Compound	Space group	Method	Remark	Result	experiment
InBO3	Pnnm	r2SCAN meta-GGA	-	volume 11.3 A^3/atom	InBO3 (R-3c): volume 10.36 Å³/atom (296 K, diffraction)
CaAgP	P-62m	r2SCAN meta-GGA	-	volume 19.9 A^3/atom	volume 19.93 Å³/atom (diffraction)
tetragonal Cd1 Cs2 H4	I4/mmm	HSE06 hybrid DFT	-	calculated band gap E_g 2.69 eV	-
Mn2SeS	P4/nmm	r2SCAN meta-GGA	-	calculated band gap E_g 1.49 eV	-
orthorhombic As2 Ba2 Bi1	Immm	r2SCAN+rVV10	-	density ρ 6.69 g/cm3; energy relative to competing phases 27 meV/atom; E_coh 3.69 eV atom⁻¹; total density of states (TDOS) at E_F 0.36 per eV per atom	-
monoclinic I1 In2 Li1 Te3	Cm	HSE06 hybrid DFT	-	calculated band gap E_g 1.90 eV	-
cubic As1 Bi1 Pd1	P2₁3	r2SCAN+rVV10	-	volume 21.6 A^3/atom	-
orthorhombic As1 Ca1 Li1	Pnma	r2SCAN meta-GGA	-	DOS effective mass of electrons m_de 1.38 m_0; lightest principal electron mass 0.37 m_0; heaviest principal electron mass 1.29 m_0; interband spacing to the next-higher band at the electron band edge 0.53 eV; hole DOS mass 0.51 m_0; hole effective mass in the lightest direction 0.24 m_0	-
rhombohedral Li1 Se1 Y1	R-3m	r2SCAN meta-GGA	-	volume 22.9 A^3/atom	-
orthorhombic Ga2 Li1	Pmma	r2SCAN meta-GGA	-	density ρ 4.82 g/cm3; E_coh 2.68 eV atom⁻¹; total density of states (TDOS) at E_F 0.16 per eV per atom	-
rhombohedral sodium orthophosphate (Na₃PO₄)	R3c	r2SCAN meta-GGA	without LO-TO splitting	highest optical phonon frequency at Γ 1042 1/cm	-
triclinic As1 H7 Si7	P1	G0W0 with the Wannier-Mott model (from r2SCAN)	-	lowest G₀W₀-BSE excitation energy at Q = 0 3.13 eV	-